Calculated properties

compound  symmetry  system  theory  remark  result  lab value
BaMgAg2Si  I-4m2  -  DFT (PBEsol)  -  calculated energy gap 0.0 eV  -
In6As5N  P31m  -1% biaxial strain in the (10-10) plane  DFT (r2SCAN)  -  average volume per atom 26 Å^3/atom  -
ordered Sc0.5Al0.5N  I4_1/amd  at 4 GPa  RS-DDH  -  calculated energy gap 1.9 eV  -
CsY2TlSe4  P-6m2  -1% uniaxial strain along [0001]  DFT (PBEsol)  -  wavenumber of the lowest-lying optical phonon at the Brillouin zone centre (negative if imaginary) 38.68 cm⁻¹; orientationally averaged electronic relative permittivity εr,∞ 7.004; n_avg (long-wavelength limit, mean over directions) 2.646; double refraction (ne − no) -0.096  -
BaGeS2  Pm  -  WC  -  heat of formation -1.2 eV atom⁻¹  -
HfRh2Cu  P4/mmm  -  MACE-MPA-0 (machine-learned potential)  -  wavenumber of the lowest-lying optical phonon at the Brillouin zone centre (negative if imaginary) 121.5 cm⁻¹  -
MgPb4Se2S3  Imm2  -  DFT (r2SCAN)  doubtful  orientationally averaged electronic relative permittivity εr,∞ 12.41; n_avg (long-wavelength limit, mean over directions) 3.522  -
Ge2SiN4  Imma  -  DFT (PBEsol)  -  calculated energy gap 2.3 eV  -
La2CuAgGe2  P-6m2  -  MS-B86bl  -  electronic DOS in a window of about ±0.2 eV centered on the Fermi energy 0.352 states/eV per atom  -
ordered Cd0.75Zn0.25Te  Pm  -  DFT (PBEsol)  -  heat of formation -0.4 eV atom⁻¹  -
Zr3Ti3AgIn  R3  -  DFT (PBEsol)  -  electronic DOS in a window of about ±0.4 eV centered on the Fermi energy 1.086 states/eV per atom; polycrystalline shear modulus in the Voigt-Reuss-Hill approximation 55.65 GPa; isotropic Young's modulus in the Voigt–Reuss–Hill (VRH) scheme 143.7 GPa; highest phonon frequency at q = 0 for the cell used in the calculation 283.4 cm⁻¹; mixing energy relative to Zr6AgIn and Ti6AgIn in the Pm-3 structure 24.23 meV/atom; VRH Poisson's ratio 0.291  -
Rb2Pd3Se4  Fmmm  -  DFT (PBEsol)  -  heat of formation -0.7 eV atom⁻¹  -
BiScO3 (bismuth scandate)  R3c  -  DFT (LDA)  -  highest phonon frequency at q = 0 for the cell used in the calculation 673.2 cm⁻¹  -
YBO2Se  Cmc2_1  -  DFT (PBEsol)  -  heat of formation -2.5 eV atom⁻¹  -
LaSeO3F  P-1  -  evGW0@r²SCAN  -  calculated energy gap 7.5 eV  -
omega-Zr  P6/mmm  -  GAM  -  electronic DOS in a window of about ±0.2 eV centered on the Fermi energy 0.929 states/eV per atom; mean magnitude of the group velocity on the Fermi surface 3.025 10⁵ m/s  -
La2Zr2O7 (lanthanum zirconate)  Fd-3m  -  DFT (PBEsol)  -  average volume per atom 14 Å^3/atom  volume 14.35 Å³/atom (diffraction)
CsAg2RhCl6  R-3  -  DFT (r2SCAN)  -  average volume per atom 31 Å^3/atom  -
MgTiIrTl  F-43m  -  PET-OMAD-S (machine-learned potential)  -  heat of formation -0.2 eV atom⁻¹  -
SiO2 (silica)  P6_322  +0.8% uniaxial strain along [0001]  hybrid DFT (HSE06)  -  lattice parameter a 5.062 Å; c lattice constant 8.623 Å; calculated density 2.085 g/cm³; ⟨dNN⟩ 1.608 Å; minimum distance from O to its nearest neighbors 1.607 Å; longest O–X distance (X = first-shell neighbor) 1.609 Å  unstrained SiO2 (LHP tridymite, P6322): a = 5.05, c = 8.26 Å (high-temperature phase, listed with 400 C); unstrained SiO2 (α tridymite, C2/c): density 2270 kg/m³
CGa4Cl6O  R3m  -  rVV10  -  electron effective mass m* 1.55 m0  -
Rb2AuH5  I4mm  -  DFT (r2SCAN)  -  calculated density 3.912 g/cm³; ⟨dNN⟩ 2.009 Å; lattice parameter a 5.954 Å; c lattice constant 8.931 Å; average Rb-site bond length (10 nearest neighbors) 3.081 Å  -
BaY2O2  I4/mmm  -  MACE-MPA-0 (machine-learned potential)  -  average volume per atom 30 Å^3/atom  -
Hg2MgZn3S4Se2  Pm  -  MACE-MPA-0+D3(BJ) (machine-learned potential)  -  transverse sound velocity vt of the polycrystalline aggregate 1.795 km s⁻¹; Debye characteristic temperature from elastic data 211.8 K  -